Within PBEsol, layered antiperovskite I<sub>2</sub>Na<sub>4</sub>O is found to have an ε<sub>s</sub> of 8. intermetallic TiNb [Fd-3m] was studied in HSE06 (remark: without LO-TO splitting), where its ω<sub>max</sub>(Γ) equals 218 1/cm. Ga<sub>3</sub>In<sub>3</sub>SSe<sub>5</sub> [Cm] (+1.5% biaxial strain in the (001) plane) was studied in rVV10, where its min. optical phonon freq. at Γ (imag. as negative) equals 41.89 1/cm. chromium germanide (CrGe<sub>4</sub>) [Im-3m] was studied in MACE-MPA-0 (machine-learned potential), where its formation enthalpy equals 0.2 eV atom⁻¹. Within HSE03, Se<sub>2</sub>Si [I-42d] (+2.4% biaxial strain in the (001) plane) is found to have a computed direct gap E<sub>g</sub>,dir of 3.356 eV. Within optB88-vdW, AsB<sub>2</sub>In<sub>3</sub>Sb<sub>4</sub> [R3m] is found to have a mean atomic volume of 28 Å³ per atom. Within PBEsol, AlGa<sub>5</sub>P<sub>4</sub>Sb<sub>2</sub> [Pmm2] (-0.75% biaxial strain in the (001) plane) (remark: without LO-TO splitting) is found to have an ω<sub>max</sub>(Γ) of 414 1/cm. ZrAuCl6 [P-1] (-2% biaxial strain in the (010) plane) was studied in r2SCAN+D3(BJ), where its average DOS within approximately ±0.2 eV of the Fermi level equals 0.567 states/eV per atom, its elastic strain energy equals 4.743 meV atom⁻¹ and its avg. in-plane stress (+ = tension) equals -1.546 GPa. In4AlN5 [I-4m2] was studied in LC-ωPBE, where its computed energy gap equals 6.1 eV. Cd<sub>3</sub>Mg<sub>2</sub>S<sub>4</sub>Se [R3m] (+1.5% biaxial strain in the (10-10) plane) was studied in HSE06, where its unit-cell parameter a equals 4.104 Å, its c equals 51.47 Å, its theoretical density equals 3.877 g/cm3, its avg. NN distance r<sub>NN</sub> equals 2.523 Å, its minimum first-shell distance around S equals 2.469 Å and its longest S–X distance (X = first-shell neighbor) equals 2.570 Å. Ag<sub>3</sub>O<sub>4</sub>Sb [P-43n] (+2% uniaxial strain along [110], other dimensions held) was studied in r2SCAN (remark: without LO-TO splitting), where its ω<sub>max</sub>(Γ) equals 680 1/cm. Within HSE06, Mo<sub>2</sub>SSe<sub>2</sub>Te<sub>5</sub>W<sub>2</sub> [Pm] is found to have a computed energy gap of 1.2 eV. Within HSE06, Y8Si5C [I-4] is found to have a formation enthalpy of -0.7 eV atom⁻¹. Mg2AuIn [P4/mmm] was studied in PBEsol, where its (ρλ)_avg over directions equals 8.470 10⁻¹⁶ Ω m², its ρλ product along [001] equals 7.576 10⁻¹⁶ Ω m², its VRH Poisson's ratio equals 0.372, its polycrystalline longitudinal sound velocity equals 3.455 km/s, its polycrystalline shear wave velocity equals 1.561 km/s and its Debye temperature derived from elastic moduli equals 195.1 K. V2TaSn [Cmcm] was studied in PBEsol, where its average DOS within approximately ±0.2 eV of the Fermi level equals 0.840 states/eV per atom, its G<sub>Hill</sub> equals 80.07 GPa, its E<sub>Hill</sub> equals 208.2 GPa, its VRH Poisson's ratio equals 0.300, its polycrystalline longitudinal sound velocity equals 5.167 km/s and its polycrystalline shear wave velocity equals 2.762 km/s. CaPb<sub>4</sub>S<sub>2</sub>Se<sub>3</sub> [Cm] was studied in PBEsol (remark: doubtful), where its ε<sub>s</sub> equals 73. Within HSE03, AsKLi<sub>6</sub>O<sub>6</sub> [R-3m] is found to have a computed direct gap E<sub>g</sub>,dir of 4.548 eV. Experimentally, MoSe2 (R3m) has an optical gap of 1.54 eV (nanostructure, 1 layer, photoluminescence). 3R-MoSe<sub>2</sub> (-0.75% uniaxial strain along [11-20]) was studied in MGGAC, where its computed energy gap equals 1.1 eV. gold tin antimonide (Au<sub>3</sub>SnSb<sub>2</sub>) [Fmmm] was studied in r2SCAN, where its mean atomic volume equals 23 Å³ per atom. Within r2SCAN, Al<sub>2</sub>SSe<sub>3</sub>Sn<sub>2</sub> [Fmm2] is found to have a min. optical phonon freq. at Γ (imag. as negative) of 42.31 1/cm. Within PBEsol, Ag3CuAl2 [Pm] (remark: without LO-TO splitting) is found to have an ω<sub>max</sub>(Γ) of 289 1/cm. Within PET-OMat-S (machine-learned potential), intermetallic LaNiBi [F-43m] (+1.2% shear strain between [001] and [110]) (remark: without LO-TO splitting) is found to have an ω<sub>max</sub>(Γ) of 132 1/cm. CaLaZn4 [Imm2] was studied in PET-OMat-S (machine-learned potential), where its min. optical phonon freq. at Γ (imag. as negative) equals 75.45 1/cm. Within LAK, intermetallic MgTaCu<sub>2</sub> [P4/mmm] is found to have an average DOS within approximately ±0.2 eV of the Fermi level of 0.560 states/eV per atom and a Fermi-surface average of v<sub>F</sub> of 6.072 10⁵ m/s. Within PBEsol, HgNa<sub>2</sub>S<sub>3</sub>SiTe [Cm] (on the lattice of Ag2HgSiS3Te) (remark: without LO-TO splitting) is found to have an ω<sub>max</sub>(Γ) of 547 1/cm. Ga<sub>6</sub>SSe<sub>5</sub> [P3m1] was studied in r2SCAN, where its conduction-band effective mass equals 0.18 m₀. Within SevenNet-l3i5 (machine-learned potential), Ag<sub>2</sub>GeLaSi [I4mm] is found to have a G<sub>Hill</sub> of 29.94 GPa, an E<sub>Hill</sub> of 80.10 GPa, an elastic stiffness coefficient c<sub>11</sub> of 120.5 GPa, an elastic stiffness coefficient c<sub>12</sub> of 58.02 GPa, an elastic stiffness coefficient c<sub>13</sub> of 66.40 GPa and an elastic stiffness coefficient c<sub>33</sub> of 117.5 GPa. Ga2BP3 [I-4m2] was studied in PBEsol (remark: doubtful), where its ε<sub>s</sub> equals 13. intermetallic WVIr<sub>2</sub> [P4/mmm] was studied in PBEsol, where its mean atomic volume equals 14 Å³ per atom. Within r2SCAN, titanium vanadium silicide (TiVSi) [P4/nmm] (+1% uniaxial strain along [100]) (remark: without LO-TO splitting) is found to have an ω<sub>max</sub>(Γ) of 413 1/cm. Within r2SCAN, lithium yttrium telluride (LiYTe<sub>2</sub>) [R-3m] is found to have a mean atomic volume of 29 Å³ per atom. Within PBEsol+D3, GeO<sub>4</sub>Si [Cmmm] is found to have a computed energy gap of 3.2 eV.